Within HSE06, cubic KSnAs (space group P-43m) is found to have a theoretical band gap of 1.22 eV. Experiment gives KSnAs (P63mc) an optical gap of 0.65 eV (from a Tauc plot for an indirect gap, at an unstated temperature, by diffuse reflectance).
monoclinic Ba2GdWO6 (space group C2/m) was studied in r2SCAN+U, where its theoretical least direct gap equals 1.05 eV.
Within HSE06, tetragonal lithium tetrahydridoborate (LiBH4) (space group I-42m) is found to have a theoretical band gap of 8.27 eV.
monoclinic Na2FeCrS4 (space group P2/m) was studied in r2SCAN, where its largest atomic moment equals 3.85 μB, its magnetisation equals 0.00 T and its lead of parallel spins over the best other order equals -59 meV per magnetic atom.